GGA-PBE run on Lu₇Pd₂Te₂ (#44) finished: volume = 25.8 Å³ per atom; vs measured: volume 25.34 Å³/atom (diffraction)
r²SCAN run on MgBe₂N₂ (#164) finished: strongest infrared line = 670 cm⁻¹, strength of the strongest infrared line = 2845 km/mol per formula unit, strength per volume of all the infrared lines = 129.12 km/mol per Å³, share of the strongest infrared line in the strength of all = 58 %, highest vibration at Γ, without the longitudinal shift = 812 cm⁻¹
GGA-PBE run on pyrite-type silicon diphosphide, non-spin-polarized finished: shear modulus = 78 GPa, Young's modulus = 188 GPa
DD-r2SCANH run on Ca₂Al₂(B₂O₅)(BO₃)₂ (#15) finished: calculated band gap = 9.04 eV
r²SCAN run on Mn₂Ge (#194) finished: largest atomic moment = 3.69 μB, magnetisation = 0.00 T, size of the spin polarisation at Fermi level = 0.0 %, lead of parallel spins over the best other order = -58.1 meV per magnetic atom
r2SCAN+rVV10 run on Rb₂TaCl₄F₂ (#12) finished: spin polarisation of a current along its best direction = 0.0 %, largest altermagnetic splitting = 0.00 eV, mean altermagnetic splitting = 0.000 eV
r²SCAN run on UIr₂BeSi (#129) finished: largest atomic moment = 2.14 μB, magnetisation = 0.00 T, size of the spin polarisation at Fermi level = 0.0 %, lead of parallel spins over the best other order = -63 meV per magnetic atom
GGA-PBE run on Rb₂MgBeF₆ (#225) finished: magnetic moment = 0.00 μB per atom
r2SCAN+U run on CoSnWO₆ (#102) finished: density = 7.39 g/cm³, energy above competing phases = 62 meV/atom
r2SCAN+rVV10 run on RbAuCl3 (I4/mmm), gap: HSE06, wavelength: 589, thickness: 500 finished: calculated Kane energy of the transition across the least direct gap = 3.17 eV
HSE run on scandium oxide chloride (#166) finished: calculated band gap = 5.13 eV
r²SCAN run on Mg₄SiN₄ (#215) finished: shear modulus = 108 GPa, Young's modulus = 261 GPa
r2SCAN+rVV10 run on DyLuS₃ (#155) (remark: 4f levels left out) finished: calculated band gap = 2.83 eV
r2SCAN+rVV10 run on TlAgHgTe₂ (#62) finished: calculated band gap = 0.47 eV
r²SCAN run on Na2AgI4 (C2/m) finished: formation energy = -0.89 eV per atom
HSEsol run on AgGaSi₂P₄ (#82) finished: magnetic moment = 0.00 μB per atom
GGA-PBE run on Cs₅Ag₂F₈ (#71) finished: volume = 27.1 Å³ per atom
r²SCAN run on FeCo₄NiPt₂ (#123) finished: formation energy = -0.10 eV per atom
GGA-PBE run on sodium aluminum iodide (#22) finished: formation energy = -0.90 eV per atom
r²SCAN run on CoPd₃Sn₄ (#6) finished: magnetic moment = 0.00 μB per atom
HSE run on MoH₂S₂ (#187) finished: calculated least direct gap = 2.16 eV
r2SCAN+U run on Na₄Fe₃SbO₈ (#96) finished: largest atomic moment = 3.93 μB, magnetisation = 0.00 T, lead of parallel spins over the best other order = -2 meV per magnetic atom
r2SCAN with independent particles and HSE06's gap, at 589 nm run on Rb₂KMoF₆ (#225), gap: HSE06, wavelength: 589, thickness: 500 finished: refractive index at 589 nm, if that lies below the direct gap = 1.48, birefringence at 589 nm, if that lies below the direct gap = 0.000
r2SCAN+rVV10 run on K₅AgP₂ (#166) finished: formation energy = -0.40 eV per atom